Calculated properties

formula & space group & functional & energy of formation [eV per atom] & experiment \\
\hline
tetragonal CsMg$_{4}$P$_{3}$ & P4/mmm, No. 123 & HSEsol & -0.75 & - \\
orthorhombic Cs$_{4}$Ba$_{3}$Mg$_{10}$P$_{10}$ & Amm2, No. 38 & LAK & -0.91 & - \\
tetragonal Ba$_{2}$ThS$_{6}$ & P4$_{2}$/nmc, No. 137 & r2SCAN+rVV10 & -1.95 & - \\
AgCrSe2 & Fd-3m & DFT-PBE & -0.28 & - \\
tetragonal Ti$_{2}$Sb & I4/mmm, No. 139 & DFT (r2SCAN) & -0.55 & - \\
tetragonal Mn(HF$_{2}$)$_{2}$ & I4/mcm, No. 140 & r2SCAN+U+rVV10 & -2.19 & - \\
orthorhombic CsHClF & Ima2, No. 46 & DFT (r2SCAN) & -1.98 & - \\
tetragonal CaMgF$_{4}$ & I4$_{1}$/a, No. 88 & DFT-PBE & -3.68 & - \\
CsHgScF6 & Pmmm & r2SCAN+rVV10 & -3.07 & - \\
monoclinic CaPbLa$_{2}$O$_{6}$ & P2$_{1}$/c, No. 14 & DFT (r2SCAN) & -2.84 & - \\
tetragonal MnNi$_{3}$Ge & P4/nmm, No. 129 & DFT-PBE & -0.13 & - \\
tetragonal Mg$_{3}$Cd$_{3}$Se$_{2}$S$_{4}$ & P-4m2, No. 115 & r2SCAN+rVV10 & -1.18 & - \\
cubic beryllium phosphide & Ia-3, No. 206 & DFT (r2SCAN) & -0.30 & - \\
hexagonal ScCo$_{2}$C$_{2}$ & P6$_{3}$/mmc, No. 194 & DFT (r2SCAN) & -0.23 & - \\
hexagonal BaPdTe & P6$_{3}$mc, No. 186 & DFT-PBE & -1.09 & - \\
orthorhombic Ti$_{2}$WOs$_{3}$Si$_{3}$ & Ima2, No. 46 & DFT-PBE & -0.56 & - \\
rhombohedral silver thioantimonite & R3, No. 146 & r2SCAN+rVV10 & -0.09 & Ag3SbS3 (R3c): formation enthalpy -141 kJ/mol (powder, 298 K, EMF with solid electrolyte) \\
monoclinic KFeSi$_{2}$O$_{6}$ & C2, No. 5 & r2SCAN+U & -2.60 & - \\
tetragonal Nb$_{4}$RhP & P4/mcc, No. 124 & DFT (r2SCAN) & -0.51 & - \\
orthorhombic Li$_{3}$Al$_{3}$Se$_{4}$S$_{2}$ & Fdd2, No. 43 & r2SCANh & -1.37 & - \\
orthorhombic potassium hexafluorotantalate & Cmcm, No. 63 & DFT-PBE & -3.27 & - \\
MgFeO2 & I41/amd & r2SCAN+U & -2.23 & - \\
monoclinic Cs$_{2}$MgCrCl$_{6}$ & C2/m, No. 12 & r2SCAN+U+rVV10 & -2.04 & - \\
Tl2PbMgTe4 & I-42m & r2SCAN+rVV10 & -0.43 & - \\
tetragonal manganese cobaltite & I-4, No. 82 & r2SCAN+U & -1.31 & - \\
orthorhombic U$_{5}$O$_{13}$ & Pmmm, No. 47 & r2SCAN+U & -3.35 & - \\
orthorhombic CuSi$_{2}$O$_{5}$ & Imma, No. 74 & DFT (r2SCAN) & -2.40 & - \\
Lu2NbO5(OH) & Pc & DFT (r2SCAN) & -3.16 & - \\
rhombohedral lanthanum nickel manganite & R-3, No. 148 & DFT-PBE & -2.44 & - \\
Rb2La2ZnS5 & P3m1 & r2SCAN+rVV10 & -1.88 & - \\
rhombohedral InNbF$_{6}$ & R-3, No. 148 & r2SCAN+U & -3.02 & - \\
monoclinic HfZr$_{2}$O$_{6}$ & C2/m, No. 12 & r2SCANh & -3.71 & - \\